First-principles data

[EAM (force field)] MoSi2-type AlAu2 (space group I4/mmm), +1% biaxial strain in (001), no Poisson relaxation: minimum optical phonon frequency ω_min at the Γ point (imaginary modes negative) = 91.74 cm^-1
[MACE-MPA-0 (machine-learned potential)] Nb-Ru compound Nb2Ru (space group P4/mmm): mean atomic volume = 16.8 Å³ per atom
[G0W0+BSE] K2NbO6Sb (space group Fm-3m), using the K2NbBiO6 cell parameters: refractive index at λ = 589 nm from the Bethe–Salpeter equation = 2.238
[r²SCAN] Al5AsSb4 (space group R3m): calculated Eg = 0.79 eV
[optB88-vdW] SeTeZn2 (space group P3m1) (remark: doubtful: it includes the strain energy of another functional's geometry): ΔHf = -0.54 eV atom⁻¹
[r²SCAN] RbCsPdC2 (rubidium cesium palladium carbide) (space group P3m1) (remark: doubtful): orientationally averaged effective hole mass (harmonic average) = 0.611 m_e
[PET-OMat-S (machine-learned potential)] Mn-Pt compound Mn5Pt (space group Cmmm): mean atomic volume = 12.9 Å³ per atom
[vdW-DF3-opt1] dolomite (C2CaMgO6), +1.5% strain applied along the [0001] axis: energy difference ΔE with respect to the unstrained lattice = 0.554 meV atom⁻¹, axial stress under uniaxial loading (tensile positive) = 1.269 GPa
[HSE] BaMgBiH (barium magnesium bismuth hydride) (space group P4/nmm): average electron effective mass = 0.32 m_e
[HSE] Ba2SrCaSe4 (barium strontium calcium selenide) (space group P2/m), using the Ba2SrCaTe4 cell parameters: calculated smallest direct gap = 3.027 eV
[WC] RbAg2RhF6 (space group R-3): polycrystalline shear modulus in the Voigt-Reuss-Hill approximation = 14.55 GPa, Young's modulus (Voigt–Reuss–Hill average) = 39.59 GPa, elastic stiffness constant C11 = 78.67 GPa, elastic stiffness constant C12 = 51.47 GPa, elastic stiffness constant C13 = 34.77 GPa
[DFT-LDA] BaBrKSe (space group P4/mmm), using the KBaSeCl cell parameters: calculated Eg = 1.91 eV
[BEEF-vdW] scheelite yttrium orthoniobate: calculated smallest direct gap = 4.017 eV [observed: YNbO4 (monoclinic fergusonite, C2/c): band gap = 4.56 eV (powder, 300 K, diffuse reflectance)]
[HSE] BeZnSn2As4 (beryllium zinc tin arsenide) (space group I-4): orientationally averaged effective hole mass (harmonic average) = 0.147 m_e
[HSE12s] W-Ta-Mo compound WTa2Mo3 (space group Cmm2): mean atomic volume = 16.2 Å³ per atom
[r²SCAN] Zn-Ag compound ZnAg3 (space group Pmmm): N(E) within ~0.2 eV of EF = 0.265 states/eV per atom, avg. Fermi velocity vF = 11.41 10⁵ m/s, orientationally averaged unscreened plasma frequency = 9.029 eV, direction-averaged resistivity scaling figure of merit (ρ0λ) = 8.553 10⁻¹⁶ Ω m²
[PET-OMat-S (machine-learned potential)] Be2Cd2S3Se (space group Pmm2): minimum optical phonon frequency ω_min at the Γ point (imaginary modes negative) = 49.31 cm^-1
[HSE06+D3(BJ)] SSeZr (space group P6_3mc): calculated smallest direct gap = 1.949 eV
[PET-OMat-S (machine-learned potential)] Al4As3GaN2 (space group I-4m2) (remark: without LO-TO splitting): ω_max(Γ) = 525 cm^-1
[r²SCAN+SOC] TiNbO4 (titanium niobium oxide) (space group Cmmm): N(E) within ~0.2 eV of EF = 0.566 states/eV per atom
[GGA-PBEsol] LiYTe2 (lithium yttrium telluride) (space group P4/mmm): elastic stiffness constant C13 = 20.27 GPa, elastic stiffness constant C33 = 136.7 GPa, elastic stiffness constant C44 = 16.19 GPa, VRH Poisson's ratio = 0.279, vL (polycrystal) = 3.951 km/s, transverse wave speed cT in a polycrystalline solid = 2.189 km/s
[MACE-MPA-0 (machine-learned potential)] Zr-Pd-Ni-In compound Zr2PdNi3In2 (space group P-4m2): B0 = 124 GPa
[GGA-PBEsol] Sr-Ca-Cd compound SrCaCd2 (space group Amm2): N(E) within ~0.2 eV of EF = 0.914 states/eV per atom, avg. Fermi velocity vF = 3.907 10⁵ m/s, polycrystalline shear modulus in the Voigt-Reuss-Hill approximation = 11.68 GPa, Young's modulus (Voigt–Reuss–Hill average) = 30.80 GPa, orientationally averaged unscreened plasma frequency = 4.093 eV, direction-averaged resistivity scaling figure of merit (ρ0λ) = 14.92 10⁻¹⁶ Ω m²
[vdW-DF2] Hf-Pd-Cu-Ga compound HfPdCuGa (space group F-43m): ΔHf = -0.37 eV atom⁻¹